crystal; space group; case; theory; volume per atom [Å³/atom]; experimental value
Mg3BN3; P63/m; at 9 GPa; r2SCAN+D3(BJ); 9.4; Mg3BN3 (P63/mmc) at ambient pressure: volume 12.46 Å³/atom (diffraction)
KAgZrF6; P312; at 5 gigapascals; r²SCAN; 15.6; -